Calculated properties

[PBEsol] As3Na (space group R-3m) (remark: doubtful: the cell is unstable against strain in DFT): elastic constant C11 = 3.83 GPa, elastic constant C12 = 29.45 GPa, elastic constant C13 = 11.03 GPa, elastic constant C33 = 24.08 GPa, elastic constant C44 = 1.50 GPa
[PBE] c-BN, +2.4% uniaxial strain along [001]: strain energy Es = 7.411 meV per atom, σ (uniaxial, tension positive) = 17.28 GPa
[PET-OMAD-S (machine-learned potential)] AlB2-type NbB2 (space group P6/mmm), at 8 GPa (remark: without LO-TO splitting): ω_max(Γ) = 800 cm⁻¹
[PBEsol] NaSbZn (space group P4/nmm), -2% biaxial strain in the (001) plane: a-axis lattice constant = 4.306 Å, unit-cell parameter c = 7.509 Å, ρ = 5.012 g/cm^3, mean NN distance = 2.879 Å, minimum first-shell distance around Zn = 2.728 Å, distance from zinc to the furthest atom in its first coordination sphere = 2.728 Å [expt.: unstrained NaSbZn (tetragonal PbClF (Cu2Sb) type, P4/nmm): a = 4.42, c = 7.478 Å (single crystal, 173 K, single-crystal X-ray diffraction)]
[PBEsol] Ag: bulk elastic modulus = 120 GPa [expt.: bulk modulus 101 GPa]
[PBEsol] InN, +1% uniaxial strain along [0001]: elastic constant C44 = 46.90 GPa, strain energy Es = 0.828 meV per atom, σ (uniaxial, tension positive) = 1.764 GPa, Poisson's ratio from the Hill-averaged bulk and shear moduli = 0.320, polycrystalline longitudinal sound velocity = 5.458 km/s, vt (polycrystal) = 2.806 km/s [expt.: InN (P63mc): C44 55 GPa (film, grazing-incidence inelastic x-ray scattering)]
[PBEsol] tetragonal H2Zr: formation energy per atom = -0.67 eV/atom [expt.: formation enthalpy -165 kJ/mol, or -0.57 eV/atom (298 K)]
[PET-OMAD-S (machine-learned potential)] C11b Ni2Ta: elastic constant C44 = 87.75 GPa, Poisson's ratio from the Hill-averaged bulk and shear moduli = 0.350
[r2SCAN] CdTe, +1.5% uniaxial strain along [001]: calculated lowest direct band-gap energy E_dir = 1.115 eV [expt.: unstrained CdTe (F-43m): band gap 1.44 eV]
[PBE+D3(BJ)] zinc-blende SZn, +1% uniaxial strain along [111], other dimensions held: calculated lowest direct band-gap energy E_dir = 2.107 eV [expt.: unstrained SZn (sphalerite, F-43m): band gap 3.6 eV (at Γ)]
[HSE06] CuAu-ordered AsGa2P, -3% biaxial strain in the (001) plane, other dimensions held: calculated bandgap = 1.60 eV [expt.: unstrained AsGa2P (alloy, F-43m): band gap 2.0 eV (300 K)]
[PET-OMat-S (machine-learned potential)] Al2PSb (space group P-4m2), +2% uniaxial strain along [100]: average volume per atom = 25.4 Å³ per atom